DFT results

a (100)-oriented CaLaAl₃O₇ surface in Cmm2, orthorhombic (terminated by a half-occupied layer of O, with La₂Al₂O₄ beneath, from the bulk band edges) was studied in HSE, where its electron affinity χ equals 1.20 eV.

The (110) surface of CuCo4GaS8 in F-43m (ending in CuCo2GaS4 over 2 S, from the bulk band edges) was studied in HSE, where its electron affinity χ equals 4.17 eV.

The (10-10) surface of Ca3Ga3SbSi2O14 in P321 (ending in O over Ca, from the bulk band edges) was studied in HSE, where its electron affinity χ equals 3.41 eV.

Within r²SCAN, the (10-1) surface of CaCuCrS3 in P21/m (ending in Ca over S, from the bulk band edges) is found to have an electron affinity χ of 1.98 eV.

Within r²SCAN, the (112) surface of Hf7ZrO16 in I-4m2 (ending in half a plane of O over half a plane of Hf, half a plane of O and 4 O, from the bulk band edges) is found to have an electron affinity χ of 1.70 eV.

a (010)-oriented double perovskite Ca₂InNbO₆ surface (O-terminated, with O and Ca beneath, from the bulk band edges) was studied in r²SCAN, where its electron affinity χ equals 3.05 eV.

a (010)-oriented ZnSeO₃ surface in Pbca, orthorhombic (O-terminated, with Se beneath, from the bulk band edges) was studied in HSE, where its electron affinity χ equals 1.55 eV.

Within HSE, a (101)-oriented anti-Ruddlesden–Popper Ba₄As₂O surface (BaO-terminated, with Ba beneath, from the bulk band edges) is found to have an electron affinity χ of 0.99 eV.

a (100)-oriented Tl₂TiO₃ surface in Pnma, orthorhombic (O-terminated, with TlO beneath, from the bulk band edges) was studied in r²SCAN, where its electron affinity χ equals 2.68 eV.

a (11̄0)-oriented Ag₂F₅ surface in P1̄, triclinic (F-terminated, with F and Ag₂F₂ beneath, from the bulk band edges) was studied in HSE, where its electron affinity χ equals 7.27 eV.

a (110)-oriented Hf₃SiO₈ surface in P4̄3m, cubic (HfSiO₄-terminated, with 2 O beneath, from the bulk band edges) was studied in r²SCAN, where its electron affinity χ equals 2.25 eV.

The (103) surface of SrSn4Te5 in Immm (ending in SnTe over SnTe and SrTe, from the bulk band edges) was studied in HSE, where its electron affinity χ equals 3.41 eV.

Within HSE, a (111)-oriented cubic In₂O₃ surface (terminated by 3 O, with 3 O and 3 O beneath, from the bulk band edges) is found to have an electron affinity χ of 4.96 eV. In experiments on the (111) surface of In2O3 (Ia-3), the electron affinity is 4.18 eV ((111) face, 300 K, photoemission).

The (102) surface of BaLa2S4 in Pnma (ending in BaS over Ba, from the bulk band edges) was studied in HSE, where its electron affinity χ equals 2.42 eV.

a (102)-oriented Ag₂InGaS₄ surface in I4̄, tetragonal (S-terminated, with Ag₂InGaS₃ beneath, from the bulk band edges) was studied in r²SCAN, where its electron affinity χ equals 4.83 eV.

a (110)-oriented Mg₃Fe₂O₇ surface in Cmc2₁, orthorhombic (O-terminated, with Mg and O beneath, from the bulk band edges) was studied in HSE, where its electron affinity χ equals 5.34 eV.